First-principles data

| Formula | Space group | Case | Theory | Remark | Result | lab value |
|---|---|---|---|---|---|---|
| magnesium orthogermanate | I-42m, no. 121 | - | HSE06 hybrid DFT | - | mean electron mass 0.40 m_e | - |
| Bi2STeBr2 | P3m1, no. 156 | - | optPBE-vdW | - | mean electron mass 0.66 m_e | - |
| BaCaV2Ni2Sb4 | C222 | - | DFT (PBEsol) | - | bulk modulus 58 GPa | - |
| ZnPt4 | I4/m, no. 87 | - | r2SCAN+D3(BJ) | - | theoretical band gap 0.0 eV | - |
| Al4Zn3La2In | P-4m2, no. 115 | - | HSE06 hybrid DFT | - | density of states within about 0.2 eV of the Fermi level 0.234 states/eV per atom; shear modulus (Hill average) 53.84 GPa; Young's modulus (Hill average) 129.4 GPa; elastic constant C11 134.4 GPa; elastic constant C12 29.19 GPa; elastic constant C13 48.40 GPa | - |
| aluminum antimonide | F-43m, no. 216 | - | optB88-vdW | without LO-TO splitting | top optical phonon 307 cm-1 | highest zone-centre phonon = 319 cm⁻¹ (infrared reststrahlen reflectivity) |
| Ti2CdC | P63/mmc | - | HSE06 hybrid DFT | - | density of states within about 0.2 eV of the Fermi level 0.391 states/eV per atom | - |
| Al2GaN3 | I-4m2, no. 119 | - | B3LYP | - | theoretical smallest direct gap 5.096 eV | Al2GaN3 (alloy, P63mc): band gap = 4.87 eV (film, optical transmittance and reflectance) |
| AgAuNi2 | Fm-3m, no. 225 | - | rSCAN | - | density of states within about 0.2 eV of the Fermi level 1.062 states/eV per atom; mean Fermi velocity 2.409 10⁵ m/s; spin polarisation near the Fermi level -70.62 %; largest spin moment on one atom 0.354 μB | - |
| Hg4Mg2S3Se3 | P2/m, no. 10 | - | r2SCAN meta-GGA | - | density 7.550 g/cm³; mean distance to the nearest neighbour 2.657 Å; lattice constant a 6.830 Å; lattice constant b 3.947 Å; lattice constant c 9.661 Å; β of the conventional cell 90.16 ° | - |
| La2LuSnN | P4/mmm | - | SCAN | - | density of states within about 0.2 eV of the Fermi level 0.767 states/eV per atom | - |
| GaPdMg | I4mm, no. 107 | - | MACE-MPA-0 (machine-learned potential) | - | energy of formation -0.6 eV/atom | - |
| Al3Ga2P3As2 | R3m, no. 160 | biaxial ε∥ = -1%, (0001) plane | MACE-MPA-0 (machine-learned potential) | - | energy relative to the unstrained cell 2.469 meV/atom; mean in-plane stress, positive in tension -1.829 GPa | - |
| K2NiF4-type MnSr2O4 | - | biaxial ε∥ = +2.4%, (100) plane | r2SCAN meta-GGA | not the ground state | largest spin moment on one atom 2.574 μB; energy relative to the unstrained cell 12.71 meV/atom; mean in-plane stress, positive in tension 6.253 GPa | unstrained MnSr2O4 (K2NiF4 type, I4/mmm): ordered moment = 2.42 μB (for Mn, along c, neutron diffraction) |
| Al3Ga2In2As7 | R3m, no. 160 | - | PET-MAD-S 1.6 (machine-learned potential) | - | bulk modulus 63 GPa | - |
| CdMg5Se6 | P31m, no. 157 | - | SCAN+rVV10 | doubtful: it includes the strain energy of another functional's geometry | energy of formation -1.3 eV/atom | - |
| AlZnPS | R3m, no. 160 | biaxial ε∥ = +2%, (10-10) plane | PBE0-1/3 | - | theoretical smallest direct gap 4.131 eV | - |
| chalcopyrite CdGeP2 | I-42d | - | PET-OMat-S (machine-learned potential) | - | volume 23 Å³/atom | volume = 22.15 Å³/atom (diffraction) |
| Cu2AgSiS4 | I-42m, no. 121 | - | rev-vdW-DF2 | doubtful: it includes the strain energy of another functional's geometry | energy of formation -0.5 eV/atom | - |
| AlGa4P3As2 | R3m, no. 160 | - | GFN1-xTB (tight binding) | - | bulk modulus 65 GPa | - |
| ZrCdK2O4 | I-4, no. 82 | - | r2SCAN+D3(BJ)-ATM | without LO-TO splitting | top optical phonon 718 cm-1 | - |
| ZnCaSrS3 | C2/c, no. 15 | - | DFT (PBEsol) | - | volume 22 Å³/atom | - |
| Cu2CdTiSTe3 | Cm | - | DFT (PBEsol) | - | bulk modulus 60 GPa | - |
| SrSc2O4 | Fd-3m | - | DFT (PBEsol) | without LO-TO splitting | top optical phonon 627 cm-1 | - |